MACE-MPA-0+D3(BJ) (machine-learned potential) gives α-Zn₃P₂ (uniaxially strained by -1% along [110]) a volume per atom of 18 Å³ per atom. In experiments on unstrained Zn3P2 (P42/nmc), the volume is 18.59 Å³/atom (diffraction).
LDA gives Sn2SSe (P4/mmm) (on the lattice of Ge2SSe) a calculated energy band gap of 0.0 eV.
PBEsol gives CdGeAs₂ (Aem2) a volume per atom of 25 Å³ per atom.
PBEsol gives Ni₂CoFe (Pmm2) ((100) biaxial strain, ε = -2.4%) a longest Ni–X distance (X = first-shell neighbor) of 2.484 Å and an out-of-plane strain normal to (100) of 2.783 %.
PBEsol predicts that hexagonal diamond Si (P63/mmc) has a longitudinal sound velocity vl (polycrystalline) of 8.659 km s⁻¹, a S-wave velocity of the polycrystalline material of 5.097 km s⁻¹ and a Debye temperature from elastic constants of 619.0 K. Measurements on Si (Fd-3m) find a longitudinal speed of sound of 8.4 km/s (298 K) and a Debye temperature of 630 K (approximate, rounded value). Measurements on Si (diamond, Fd-3m) find a transverse speed of sound of 5845 m/s (298 K).
TPSS gives GeSi₃O₈ (P321) (remark: doubtful: it includes the strain energy of another functional's geometry) a formation energy from the elements of -2.6 eV per atom.
PBEsol predicts that MoWS₃O (Amm2) has a DOS within ~0.4 eV of EF of 0.505 states/eV per atom.
MACE-MPA-0 (machine-learned potential) predicts that CaPd₅Se (P4/mmm) has a volume per atom of 18 Å³ per atom.
PBE+D3 predicts that In₄SbAs₂P (P-42m) has a formation energy from the elements of -0.2 eV per atom.
r²SCAN predicts that AlNaCs₂F₆ (Fm-3m) (lattice parameters set to Cs₂NaFeF₆ values) has a calculated minimum direct energy gap of 7.745 eV.
PBE+D3(BJ) gives 3R-MoSSe (uniaxially strained by +3% along [11-20]) a lattice constant c of 18.27 Å, a ρ_calc of 6.162 g cm⁻³, a mean distance to the closest neighbouring atom of 2.436 Å, a minimum first-shell coordination distance d_min of S of 2.396 Å, a longest S–X distance (X = first-shell neighbor) of 2.420 Å and a mean transverse normal strain of -0.694 %.
PBE+D3(BJ) predicts that Bi2Sb2S3Te3 (R3m) has a cell parameter a of 4.135 Å, a lattice constant c of 57.11 Å, a ρ_calc of 6.718 g cm⁻³, a mean distance to the closest neighbouring atom of 2.913 Å, a minimum first-shell coordination distance d_min of Bi of 2.766 Å and a longest Bi–X distance (X = first-shell neighbor) of 3.027 Å.
PBE gives GaAlY₂O₆ (R3) a ρ_calc of 5.122 g cm⁻³, a mean distance to the closest neighbouring atom of 2.025 Å, a cell parameter a of 5.412 Å, a lattice constant c of 14.21 Å and a mean distance between the yttrium site and the 6 closest atoms of 2.279 Å.
PBEsol predicts that LiNi2Sn (Fm-3m) (on the lattice of MnNi2Sn) has a DOS within ~0.2 eV of EF of 0.613 states/eV per atom, a ⟨vF⟩ of 5.390 10⁵ m/s and a largest on-site spin moment of 0.000 Bohr magnetons.
GFN1-xTB (tight binding) gives W₃TaS₇Se (P3m1) ((0001) biaxial strain, ε = +3%) a DOS within ~0.4 eV of EF of 0.242 states/eV per atom, a strain energy of 20.24 meV atom⁻¹ and an average of the two in-plane principal stresses (tension taken as positive) of 5.975 GPa.
PBE gives Ba2ZrSnO6 (Fm-3m) a formation energy from the elements of -2.8 eV per atom.
MACE-MPA-0 (machine-learned potential) predicts that Cd₂CaAs₂ (P-3m1) (+3% (0001) biaxial strain, out-of-plane dimension fixed) has a strain energy of 16.83 meV atom⁻¹ and an average of the two in-plane principal stresses (tension taken as positive) of 3.360 GPa.
MACE-MPA-0 (machine-learned potential) predicts that Hg₅S₄Se (R3m) has a minimum optical phonon frequency ω_min at the Γ point (imaginary modes negative) of 17.45 cm⁻¹.
r²SCAN predicts that Ti₃SrBa₂O₉ (Pmm2) has a formation energy from the elements of -3.5 eV per atom.
r2SCAN+rVV10 predicts that GaAlNSb (P3m1) has a calculated energy band gap of 0.0 eV.
PBEsol predicts that B1 TiC (at 10 GPa) has a DOS within ~0.2 eV of EF of 0.146 states/eV per atom.
PBE+U gives Cs2NaFeF6 (Fm-3m) a net magnetic moment μ of 0.5 μB/atom.
r²SCAN gives GeSi₃ (P3m1) a cell parameter a of 3.866 Å, a lattice constant c of 6.393 Å, a ρ_calc of 3.149 g cm⁻³ and a mean distance to the closest neighbouring atom of 2.369 Å.
PBE predicts that NiCuAgPt (Pmmm) has a formation energy from the elements of 0.0 eV per atom.
SevenNet-l3i5+D3(BJ) (machine-learned potential) gives an atomically thin sheet of ZrSSe (under an in-plane biaxial strain of +0.5%) a minimum optical phonon frequency ω_min at the Γ point (imaginary modes negative) of 121.7 cm⁻¹.
PBE gives PtAg₃ (Pm-3m) (lattice parameters set to Ag₃In values) a bulk elastic modulus of 62 GPa.
HSE06 predicts that Ti₂ZrPb₃O₉ (Pm) has a calculated energy band gap of 3.3 eV.
r²SCAN gives Cd₂GeSiO₆ (R3) (uniaxially strained by +0.8% along [0001]) a static εr of 12.
PBE+D3(BJ) predicts that YMoSe3 (P3m1) (+1.2% biaxial strain in the (0001) plane) has a net magnetic moment μ of 0.3 μB/atom.
PBEsol gives Co₃Nb₃Ge₂Si (P-62m) a formation energy from the elements of -0.6 eV per atom.
PBEsol predicts that Co₃RuSi₄ (R3) (uniaxially strained by -3% along [1-100]) has a DOS within ~0.2 eV of EF of 0.604 states/eV per atom, a spin polarization near the Fermi level of -27.80 %, a largest on-site spin moment of 0.246 Bohr magnetons, a strain energy of 9.817 meV atom⁻¹ and a σ_uniaxial (tensile > 0) of -9.486 GPa.
LDA gives rock-salt PbSe ((111) biaxial strain, ε = +0.5%) a calculated energy band gap of 0.0 eV. In the lab, unstrained PbSe (Fm-3m) shows a band gap of 0.27 eV (approximate).